DFT results

When Au1 Ga5 in P-62m is calculated with hybrid DFT (HSE06) (remark: doubtful: it relaxed to a cell whose proportions differ from the given one's by over 8%; without LO-TO splitting), the ω_max(Γ) is 151 cm⁻¹. When Ag1 Li1 Sb2 Sr2 in P-6m2 is calculated with r2SCAN+D4, the directionally averaged hole effective mass (harmonic mean) is 0.125 m_0. We ran PBEsol+DMFT on C6 Nb1 Si3 Ta2 in P3m1 and found that its largest persistent d-electron local moment in the paramagnet is 0.107 Bohr magnetons, its maximum equal-time d-shell moment is 1.608 Bohr magnetons and its quasiparticle mass renormalisation is 1.027. When ZrSSe in P21/m is calculated with r2SCAN+D3(BJ), the softest optical mode frequency at q = 0 (negative if unstable) is 67.90 cm⁻¹. We ran r2SCAN+rVV10 on Al5 Co4 Ta1 in P4/mmm and found that its calculated bandgap energy is 0.00 eV. When Ba2 Cu1 Ir1 in R3m is calculated with DFT (r2SCAN) (remark: doubtful), the Fermi velocity averaged over the Fermi surface is 2.716 10⁵ m/s. Measurements on CaPtSi3 (I4mm) find a band gap of 0 eV (a metal, no gap). When CaPtSi3 in I4mm is calculated with r2SCAN+SOC, the calculated bandgap energy is 0.00 eV. Experiment gives Cd2 Se3 Zn1 (alloy, P63mc) a band gap of 1.99 eV (295 K, photoluminescence). We ran hybrid DFT (HSE06) on Cd2 Se3 Zn1 in P3m1 and found that its calculated bandgap energy is 1.61 eV. When Au6Ag in P4/mmm is calculated with SevenNet-l3i5 (machine-learned potential), the volume per atom is 19.6 Å3/atom. When Se1 Te2 in P63mc (at 6 gigapascals) is calculated with DFT (LDA) (remark: without LO-TO splitting), the ω_max(Γ) is 217 cm⁻¹. When Mg2 Pb3 S5 in R-3m (-1% axial strain in the [1-100] direction) is calculated with hybrid DFT (HSE06), the volume per atom is 22.8 Å3/atom. In experiments on GeS2 (I-42d), the volume is 22.88 Å³/atom (diffraction). When germanium(IV) sulfide (GeS2) in P42/nmc is calculated with r2SCAN+D3(BJ), the volume per atom is 22.1 Å3/atom.